Calculated properties

chalcopyrite ZnSiAs₂ in I4̄2d by r²SCAN → lattice thermal conductivity κa at 300 K from r2SCAN BTE calculations 22.57 W/mK, r2SCAN lattice thermal conductivity κL in the b direction at 300 K from the phonon Boltzmann equation 22.57 W/mK, c-axis phonon thermal conductivity κph at T = 300 K (Boltzmann transport equation, r²SCAN meta-GGA) 20.92 W/mK, phonon mean free path at 50% cumulative lattice thermal conductivity at 300 K (BTE, r2SCAN) 253.4 nm, Tr(κL)/3 of the isotopically pure material at 300 K (BTE, r2SCAN functional) 22.89 W/mK, Γ_4ph/Γ_total of heat-carrying phonons at 300 K (r2SCAN, BTE) 9.5 % [measured: thermal conductivity 14 W/(m K) (300 K), thermal conductivity 0.14 W/(cm K) (300 K)]
rhombohedral CdAl₄Sb₄S in R3m by r2SCAN+rVV10 → lattice thermal conductivity κa at 300 K from r2SCAN BTE calculations 15.17 W/mK, r2SCAN lattice thermal conductivity κL in the b direction at 300 K from the phonon Boltzmann equation 15.17 W/mK, c-axis phonon thermal conductivity κph at T = 300 K (Boltzmann transport equation, r²SCAN meta-GGA) 8.26 W/mK, phonon mean free path at 50% cumulative lattice thermal conductivity at 300 K (BTE, r2SCAN) 96.4 nm, Tr(κL)/3 of the isotopically pure material at 300 K (BTE, r2SCAN functional) 13.16 W/mK, Γ_4ph/Γ_total of heat-carrying phonons at 300 K (r2SCAN, BTE) 20.8 %
orthorhombic HfSnO₄ in Cmmm by r²SCAN → lattice thermal conductivity κa at 300 K from r2SCAN BTE calculations 27.15 W/mK, r2SCAN lattice thermal conductivity κL in the b direction at 300 K from the phonon Boltzmann equation 25.41 W/mK, c-axis phonon thermal conductivity κph at T = 300 K (Boltzmann transport equation, r²SCAN meta-GGA) 46.82 W/mK, phonon mean free path at 50% cumulative lattice thermal conductivity at 300 K (BTE, r2SCAN) 75.9 nm, Tr(κL)/3 of the isotopically pure material at 300 K (BTE, r2SCAN functional) 33.76 W/mK, Γ_4ph/Γ_total of heat-carrying phonons at 300 K (r2SCAN, BTE) 4.0 %
1T-HfSe2 in P-3m1 by r2SCAN+rVV10 → lattice thermal conductivity κa at 300 K from r2SCAN BTE calculations 11.41 W/mK, r2SCAN lattice thermal conductivity κL in the b direction at 300 K from the phonon Boltzmann equation 11.41 W/mK, c-axis phonon thermal conductivity κph at T = 300 K (Boltzmann transport equation, r²SCAN meta-GGA) 2.21 W/mK, phonon mean free path at 50% cumulative lattice thermal conductivity at 300 K (BTE, r2SCAN) 69.4 nm, Tr(κL)/3 of the isotopically pure material at 300 K (BTE, r2SCAN functional) 8.43 W/mK, Γ_4ph/Γ_total of heat-carrying phonons at 300 K (r2SCAN, BTE) 6.2 %
Cu2CdSnTeS3 in Cm by r²SCAN → lattice thermal conductivity κa at 300 K from r2SCAN BTE calculations 4.68 W/mK, r2SCAN lattice thermal conductivity κL in the b direction at 300 K from the phonon Boltzmann equation 4.74 W/mK, c-axis phonon thermal conductivity κph at T = 300 K (Boltzmann transport equation, r²SCAN meta-GGA) 4.22 W/mK, phonon mean free path at 50% cumulative lattice thermal conductivity at 300 K (BTE, r2SCAN) 114.3 nm, Tr(κL)/3 of the isotopically pure material at 300 K (BTE, r2SCAN functional) 4.51 W/mK, Γ_4ph/Γ_total of heat-carrying phonons at 300 K (r2SCAN, BTE) 18.0 %
M′-SmTaO₄ by r²SCAN → lattice thermal conductivity κa at 300 K from r2SCAN BTE calculations 8.11 W/mK, r2SCAN lattice thermal conductivity κL in the b direction at 300 K from the phonon Boltzmann equation 5.79 W/mK, c-axis phonon thermal conductivity κph at T = 300 K (Boltzmann transport equation, r²SCAN meta-GGA) 8.23 W/mK, phonon mean free path at 50% cumulative lattice thermal conductivity at 300 K (BTE, r2SCAN) 36.2 nm, Tr(κL)/3 of the isotopically pure material at 300 K (BTE, r2SCAN functional) 7.47 W/mK, Γ_4ph/Γ_total of heat-carrying phonons at 300 K (r2SCAN, BTE) 4.0 %
Cd2SnO4 in Pbam by r²SCAN → lattice thermal conductivity κa at 300 K from r2SCAN BTE calculations 6.08 W/mK, r2SCAN lattice thermal conductivity κL in the b direction at 300 K from the phonon Boltzmann equation 5.35 W/mK, c-axis phonon thermal conductivity κph at T = 300 K (Boltzmann transport equation, r²SCAN meta-GGA) 9.54 W/mK, phonon mean free path at 50% cumulative lattice thermal conductivity at 300 K (BTE, r2SCAN) 32.1 nm, Tr(κL)/3 of the isotopically pure material at 300 K (BTE, r2SCAN functional) 7.07 W/mK, Γ_4ph/Γ_total of heat-carrying phonons at 300 K (r2SCAN, BTE) 6.0 %
CuCoO₂ delafossite by r²SCAN → lattice thermal conductivity κa at 300 K from r2SCAN BTE calculations 108.04 W/mK, r2SCAN lattice thermal conductivity κL in the b direction at 300 K from the phonon Boltzmann equation 108.04 W/mK, c-axis phonon thermal conductivity κph at T = 300 K (Boltzmann transport equation, r²SCAN meta-GGA) 109.96 W/mK, phonon mean free path at 50% cumulative lattice thermal conductivity at 300 K (BTE, r2SCAN) 136.2 nm, Tr(κL)/3 of the isotopically pure material at 300 K (BTE, r2SCAN functional) 111.22 W/mK, Γ_4ph/Γ_total of heat-carrying phonons at 300 K (r2SCAN, BTE) 12.3 %